DFT results

PET-OMAD-S (machine-learned potential) predicts that rorisite (CaFCl) in P4/nmm (-1.2% biaxial strain in the (001) plane) has an energy relative to the unstrained cell of 1.220 meV/atom and a mean in-plane stress, positive in tension of -0.995 GPa. PET-OMat-S (machine-learned potential) gives Cu$_{3}$S$_{5}$Sc$_{3}$Se in P31m a formation energy of -1.25 eV per atom. DFT (r2SCAN) predicts that VFe in P4/mmm (remark: doubtful) has a volume of 12.4 Å³ per atom. As measured, VFe (Pm-3m) has a volume of 12.32 Å³/atom (diffraction). r2SCAN+D3(BJ) gives Ge$_{3}$SSe$_{5}$ in P31m a volume of 22.3 Å³ per atom. SevenNet-0 (machine-learned potential) gives Ga$_{5}$N$_{2}$P$_{2}$Sb in R3m a shear modulus (Hill average) of 15.53 GPa, a Young's modulus (Hill average) of 42.91 GPa, an elastic constant C11 of 83.07 GPa, an elastic constant C12 of 52.88 GPa, an elastic constant C13 of 45.85 GPa and an elastic constant C33 of 89.06 GPa. EAM (force field) gives CoPd$_{3}$Fe$_{3}$ intermetallic in R3m an elastic constant C44 of 46.02 GPa, a Poisson's ratio (Hill average) of 0.360, a longitudinal speed of sound in a polycrystal of 4.887 km/s, a transverse speed of sound in a polycrystal of 2.285 km/s and an elastic Debye temperature of 325.3 K. DFT (r2SCAN) gives Sc$_{2}$Pd$_{9}$Ga intermetallic in P4/mmm a bulk modulus of 164 GPa. DFT (PBEsol) predicts that Hg5ZnS3Se3 in P3m1 has a volume of 26.1 Å³ per atom. DFT (r2SCAN) gives niobium tungsten vanadium oxide (Nb$_{2}$WVO$_{8}$) in Cmmm (remark: not the ground state; doubtful: the result may have an error that comes from the set-up or the analysis) a largest spin moment on one atom of 1.773 μB. LDA (VWN) gives Co$_{4}$Pt$_{5}$In intermetallic in P4/mmm a calculated band gap of 0.00 eV. DFT-LDA gives NiAs-type MgS in P63/mmc a calculated smallest direct gap of 3.630 eV. BLYP gives anatase titanium dioxide (under +1.12% shear between [001] and [100]) a calculated band gap of 2.06 eV. Measurements on unstrained TiO2 (anatase, I41/amd) find a band gap of 3.2 eV. DFT (r2SCAN) predicts that AgAlSTe in P1 (58% unlike-species pairs, P1 ordering) has a volume of 25.6 Å³ per atom. MACE-MPA-0+D3(BJ) (machine-learned potential) predicts that ordered GeS$_{1.5}$Se$_{0.5}$ in Cm has a volume of 26.1 Å³ per atom. DFT (PBEsol) gives VMnIrNi in Pmmm (remark: doubtful) a lowest optical phonon at the zone centre (negative if imaginary) of 153.7 cm⁻¹. DFT (r2SCAN) predicts that FrKNaSb in P-3m1 has a hole mass (harmonic mean over directions) of 0.868 m_e, a shear modulus (Hill average) of 7.46 GPa, a Young's modulus (Hill average) of 18.30 GPa, an elastic constant C11 of 27.77 GPa and an elastic constant C12 of 8.28 GPa. DFT (PBEsol) predicts that α-Al$_{4}$C$_{4}$Si (under 3 GPa pressure) has a calculated smallest direct gap of 1.692 eV. When Al4C4Si (hexagonal wurtzite-type Al4C4Si, P63mc) at ambient pressure is measured, the smallest direct gap is 3.2 eV (phase modulated spectroscopic ellipsometry). HSE06+D3 predicts that HfS$_{2}$Se$_{4}$Sn$_{2}$ in Cm (+2.4% [010] uniaxial strain) has a volume of 25.9 Å³ per atom. SevenNet-l3i5 (machine-learned potential) gives Fe8Ag in I4/mmm a formation energy of 0.11 eV per atom. optB88-vdW predicts that Au$_{5}$Cu$_{3}$ intermetallic in P4/mmm has a density of states within about 0.2 eV of the Fermi level of 0.288 states/eV per atom. BLYP gives indium monosulfide in Pnnm (under +3% shear between [010] and [001]) a calculated smallest direct gap of 1.717 eV. Measurements on unstrained InS (Pnnm) find a smallest direct gap of 2.44 eV (single crystal, 300 K, optical measurements). HSE06+D3 gives carbon ditelluride in P4$_{2}$/mnm a volume of 40.3 Å³ per atom. MACE-MPA-0 (machine-learned potential) predicts that manganese nickel fluoride (MnNiF$_{6}$) in R-3 has an elastic constant C44 of 57.95 GPa, a Poisson's ratio (Hill average) of 0.055, a longitudinal speed of sound in a polycrystal of 4.818 km/s, a transverse speed of sound in a polycrystal of 3.307 km/s and an elastic Debye temperature of 465.3 K. r2SCAN+D3(BJ)-ATM gives tin indium telluride (SnIn$_{6}$Te$_{10}$) in R-3m a density of states within about 0.4 eV of the Fermi level of 0.314 states/eV per atom. mBEEF predicts that barium oxide (Ba$_{4}$O$_{3}$) in R-3m (under 4 GPa pressure) has a volume of 24.3 Å³ per atom. rMS-RPBEl gives WMn$_{2}$Al intermetallic in P4/mmm a density of states within about 0.2 eV of the Fermi level of 0.804 states/eV per atom, a mean Fermi velocity of 2.013 10⁵ m/s and a largest spin moment on one atom of 0.506 μB. SevenNet-l3i5 (machine-learned potential) gives Fe$_{5}$Co$_{2}$Pt$_{2}$Ni intermetallic in P4mm a bulk modulus of 88 GPa. DFT (PBEsol) predicts that UFeGa$_{5}$ intermetallic in P4/mmm (+3% [110] uniaxial strain) (remark: doubtful) has a volume of 16.9 Å³ per atom. hybrid DFT (HSE06) gives ordered TiIn$_{0.5}$Al$_{0.5}$ in P4/mmm (biaxial ε$_{∥}$ = +0.8%, (100) plane) a density of states within about 0.2 eV of the Fermi level of 0.543 states/eV per atom, a mean Fermi velocity of 4.322 10⁵ m/s, an energy relative to the unstrained cell of 1.603 meV/atom and a mean in-plane stress, positive in tension of 1.738 GPa. DFT-LDA gives Zr6C in P-31m a volume of 19.9 Å³ per atom. DFT (PBEsol) predicts that AgAl$_{3}$NiPtZr$_{3}$ in P-62c has a density of states within about 0.4 eV of the Fermi level of 0.572 states/eV per atom and an energy relative to the P-6 order of 6.621 meV/atom. DFT (PBEsol) predicts that Pd2Si in P-62m (-1% biaxial strain in the (11-20) plane) has a density of states within about 0.2 eV of the Fermi level of 0.202 states/eV per atom, an energy relative to the unstrained cell of 1.633 meV/atom and a mean in-plane stress, positive in tension of -1.840 GPa.